{"formula": "Co5Pd", "sg": "P-3m1", "case": "(10-10) surface, 13.1 Å film", "xc": "DFT-PBEsol", "net spin moment [μ_B/atom]": 1.46}
{"formula": "IrAl3", "sg": "P6_3/mmc", "case": "In at the Al position (InAl) (3-fold site), 16.7% In substitution", "xc": "MS-PBEl", "average DOS within approximately ±0.4 eV of the Fermi level [states/eV per atom]": 0.246}
{"formula": "KHS", "sg": "R3m", "case": "(11-20) surface, 9.8 Å film", "xc": "DFT (LDA)", "remark": "doubtful: it includes the strain energy of another functional's geometry", "surface formation energy [J/m2]": 0.27}
{"formula": "CaTlI3", "case": "Pb at the Tl position (PbTl) in a sheet, on 1 of 6 sublattice sites", "xc": "DFT-HSE06", "ionisation energy [eV]": 4.41}
{"formula": "KHfO3", "sg": "C2/m", "xc": "DFT-r2SCAN", "calculated width of the largest electronic gap close to E_F [eV]": 4.214, "calculated energy separation between the highest filled and lowest empty states [eV]": 4.214}
{"formula": "Ga4BP5", "sg": "R3m", "case": "(11-20) face, 7.4 Å thick layer", "xc": "DFT-HSE06", "calculated direct gap E_g,dir [eV]": 1.926}
{"formula": "TaNbW2Co12", "sg": "Pmm2", "case": "neutral Co vacancy (site 2 of 8), 32-atom cell, from the pure elements", "xc": "PET-OMat-S (machine-learned potential)", "E_f [eV]": 2.00}
{"formula": "YRu6P4", "sg": "P-6m2", "case": "neutral missing P atom (VP) (6-fold site), supercell size: 33 atoms", "xc": "DFT-HSE06", "remark": "doubtful: the average over energy may be far from the value at the Fermi level itself, and can even change the other way", "average DOS within approximately ±0.4 eV of the Fermi level [states/eV per atom]": 0.352}
{"formula": "Pd2AuZn3", "sg": "P4/mmm", "case": "neutral Zn antisite on the Pd site (ZnPd), relative to the pure elements, supercell of 24 atoms", "xc": "DFT (LDA)", "remark": "doubtful: it includes the strain energy of another functional's geometry", "E_f [eV]": 1.13}
{"formula": "K2Li2ThS4", "sg": "C2/m", "case": "(010) surface, 4.1 Å film", "xc": "HISS", "EA [eV]": 1.68}
{"formula": "BSF", "sg": "P2_1/m", "case": "neutral missing B atom (VB), supercell size: 24 atoms", "xc": "HSE06+D3", "remark": "doubtful: a hybrid seldom loses a moment, so this one has probably kept a false state from its start", "calculated width of the largest electronic gap close to E_F [eV]": 3.005, "calculated energy separation between the highest filled and lowest empty states [eV]": 0.000, "net spin magnetic moment per cell [Bohr magnetons]": 0.000, "maximum spin magnetic moment on a single atom [Bohr magnetons]": 0.000}
{"formula": "In3PAs2", "sg": "I-4m2", "case": "(100) surface, 4.3 Å film", "xc": "DFT-r2SCAN", "calculated direct gap E_g,dir [eV]": 1.812, "observed": "bulk In3PAs2 (alloy, F-43m): band gap = 0.7 eV (0 K, transmission edge and photoluminescence)"}
{"formula": "Li2InAlSe4", "sg": "I-42m", "case": "neutral In antisite on the Al site (InAl), supercell size: 40 atoms", "xc": "r2SCAN+D3(BJ)", "calculated width of the largest electronic gap close to E_F [eV]": 2.048, "calculated energy separation between the highest filled and lowest empty states [eV]": 2.048}
{"formula": "Sr3Fe3Si2SbO14", "sg": "P321", "case": "Mn at the Fe position (MnFe), on 1 of 6 sublattice sites", "xc": "vdW-DF2", "remark": "not the ground state; doubtful: it includes the strain energy of another functional's geometry", "ΔE_sub [eV]": -0.87}
{"formula": "Ca2NbNi3As4", "sg": "C222", "case": "Sc at the Ca position (ScCa), on 1 of 6 sublattice sites", "xc": "DFT-HSE06", "average DOS within approximately ±0.4 eV of the Fermi level [states/eV per atom]": 0.353}
{"formula": "UIrSi3", "sg": "I4mm", "xc": "DFT (LDA)", "net spin moment [μ_B/atom]": 0.40, "observed": "saturation moment per atom = 0.132 μB (single crystal, in a saturating field, along c, 2 K, magnetisation)"}
{"formula": "HfZr3S4Se4", "sg": "P1", "case": "Bi substituting for S (site 2 of 4), 1 in 8", "xc": "r2SCAN+D3(BJ)", "lattice parameter a [angstrom]": 3.731, "b lattice parameter [angstrom]": 6.391, "c-axis lattice parameter [angstrom]": 13.02, "mean dopant–neighbour distance over the 3 closest atoms [angstrom]": 3.063, "volume change per atom [%]": 2.461}
{"formula": "Co2Ni3Al2", "sg": "C2/m", "case": "neutral interstitial O atom (O(i)), relative to the pure elements, supercell of 28 atoms", "xc": "BEEF-vdW", "remark": "doubtful: it includes the strain energy of another functional's geometry", "E_f [eV]": 0.40}
{"formula": "SrCa2Te3", "sg": "P-3m1", "xc": "DFT-PBEsol", "calculated width of the largest electronic gap close to E_F [eV]": 1.405, "calculated energy separation between the highest filled and lowest empty states [eV]": 1.405}
{"formula": "Sc2ZrAl5", "sg": "I4/mmm", "case": "(100) face, 8.2 Å thick layer", "xc": "r2SCAN+D3(BJ)-ATM+SOC", "remark": "doubtful: it includes the strain energy of another functional's geometry", "surface formation energy [J/m2]": 1.59}
{"formula": "RuNi4", "sg": "I4/m", "case": "(110) surface, 11.9 Å film", "xc": "BLYP", "calculated energy band gap [eV]": 0.00}
{"formula": "Y4CS3", "sg": "I4/mmm", "case": "(100) surface, 13.4 Å film", "xc": "PET-OMat-S (machine-learned potential)", "surface formation energy [J/m2]": 0.53}
{"formula": "Ru7Rh2Pt5", "sg": "P3m1", "case": "Fe at the Rh position (FeRh) (next to 3 Pt, 6 Rh and 3 Ru), 25% Fe substitution", "xc": "DFT-PBEsol", "average DOS within approximately ±0.4 eV of the Fermi level [states/eV per atom]": 1.125, "degree of spin polarisation around E_F [%]": 1.63, "maximum spin magnetic moment on a single atom [Bohr magnetons]": 2.196}
{"formula": "HfTiZr4Ga4", "sg": "P4/m", "xc": "WC", "calculated energy band gap [eV]": 0.00}
{"formula": "Mn2Fe3Co2", "case": "(110)-oriented film, about 11 Å thick, orientation given in the ordered crystal's axes, with nickel in place of the outermost cobalt", "xc": "DFT-HSE06", "calculated energy band gap [eV]": 0.00}
{"formula": "NiAuAgIn2", "sg": "P3m1", "case": "neutral In vacancy (next to 3 Ag, 3 Au, 3 In and 2 Ni), 30-atom cell", "xc": "DFT-HSE06", "average DOS within approximately ±0.4 eV of the Fermi level [states/eV per atom]": 0.369}
{"formula": "Sr2P", "sg": "R-3m", "case": "(11-20) face, 4.5 Å thick layer", "xc": "vdW-DF", "average DOS within approximately ±0.2 eV of the Fermi level [states/eV per atom]": 0.537}
{"formula": "LaAgInGa", "sg": "F-43m", "xc": "DFT-PBEsol", "Voigt–Reuss–Hill shear modulus [GPa]": 14.21, "Young's modulus (Voigt–Reuss–Hill average) [GPa]": 39.91, "elastic stiffness coefficient c11 [GPa]": 96.79, "elastic stiffness coefficient c12 [GPa]": 55.52, "elastic stiffness coefficient c44 [GPa]": 11.03, "Poisson's ratio ν_H in the Hill approximation": 0.404}
{"formula": "Ti2As", "sg": "P31m", "case": "Nb substituting for Ti (12-fold site), 1 in 18", "xc": "DFT-HSE06", "average DOS within approximately ±0.4 eV of the Fermi level [states/eV per atom]": 0.628}
{"formula": "CsLiCu2Br4", "sg": "I222", "case": "neutral missing Cu atom (VCu), supercell size: 32 atoms", "xc": "DFT-r2SCAN", "remark": "doubtful: the moment doesn't fit the electron count, so bands are partly filled on this k-mesh", "net spin magnetic moment per cell [Bohr magnetons]": 0.619, "maximum spin magnetic moment on a single atom [Bohr magnetons]": 0.419}
{"formula": "Fe2Rh3Cu", "sg": "P-3m1", "xc": "MACE-MPA-0 (machine-learned potential)", "cell volume per atom [Å³ per atom]": 13.5}
{"formula": "ZnGa2O4 spinel", "case": "Be at the Zn position (BeZn), on 1 of 4 sublattice sites", "xc": "DFT-PBEsol", "calculated width of the largest electronic gap close to E_F [eV]": 2.748, "calculated energy separation between the highest filled and lowest empty states [eV]": 2.748}